KSePS (No. 9) | PBE0 | maximum phonon frequency at Γ (simulation cell): 564.0 cm^-1
ZnScLa2 (No. 99) | DFT-HSE06 (remark: doubtful: it relaxed to a cell whose proportions differ from the given one's by over 8%) | density of states N(E) averaged over approximately E_F ± 0.2 eV: 0.847 states/eV per atom | average Fermi velocity: 3.590 10⁵ m/s | Hill shear modulus: 25.70 GPa | Hill Young's modulus E_H: 62.53 GPa | stiffness matrix element C11: 71.84 GPa | stiffness matrix element C12: 16.37 GPa
HgZnZr2Sc8 (No. 139) | DFT-HSE06 | density of states N(E) averaged over approximately E_F ± 0.4 eV: 0.961 states/eV per atom | maximum phonon frequency at Γ (simulation cell): 221.9 cm^-1
Ni4TaHfSi4 (No. 65), under 20 GPa | optB88-vdW | mean atomic volume: 12.2 Å^3/atom
Ga2La2O2Se3S (No. 26) | DFT-HSE06 | electron effective mass: 0.53 mₑ
ZnBeSe2 (No. 33) | DFT-r2SCAN | ε(0): 8.5
delafossite copper gallium oxide (No. 166), (10-10) in-plane biaxial strain of +1%, no out-of-plane cell relaxation | r2SCAN50 | calculated bandgap energy: 5.68 eV [lab value: unstrained CuGaO2 (R-3m): band gap = 2.55 eV (powder, optical absorption)]
Co2PdSi2 (P4/mbm) | DFT-r2SCAN | density of states N(E) averaged over approximately E_F ± 0.2 eV: 0.512 states/eV per atom
lanthanum aluminate (No. 74), using the YAlO3 cell parameters | DFT-HSE06 | calculated bandgap energy: 5.22 eV [lab value: unstrained LaAlO3 (perovskite): band gap = 5.6 eV (d-state bandgap)]
Ga2SeTe2 (Imm2), at 4 GPa | DFT-PBEsol | calculated direct band gap: 0.623 eV [lab value: Ga2SeTe2 (defect zincblende with ordered vacancy planes, F-43m) at ambient pressure: band gap = 1.22 eV (optical transmission and reflectance)]
Al2GaN3 (No. 44) | PBEsol+D3(BJ) | mean electronic dielectric constant ε_∞: 4.974 | n_∞ (orientational average): 2.230 [lab value: Al2GaN3 (alloy, P63mc): refractive index = 2.211 (film, along c, prism coupling at 632.8 nm)]
Ga4AlAsBi4 (No. 160) | DFT-PBEsol (remark: doubtful; metallic, and in good metals electrons carry most of the heat; the lattice part leaves out scattering by electrons, so may be too high) | directionally averaged lattice thermal conductivity at 300 K without isotope scattering: 5.750 W m⁻¹ K⁻¹
MoVTa2C4 (No. 160) | SevenNet-l3i5 (machine-learned potential) | mean atomic volume: 10.6 Å^3/atom
CdPb2Se2Te (No. 164) | PET-MAD-S 1.6 (machine-learned potential) | bulk modulus K: 49 GPa
Cu2CaSiS4 (No. 121) | PET-MAD-S 1.6 (machine-learned potential) | bulk modulus K: 62 GPa
TiZrN2 (No. 59) | HISS+SOC | density of states N(E) averaged over approximately E_F ± 0.2 eV: 0.297 states/eV per atom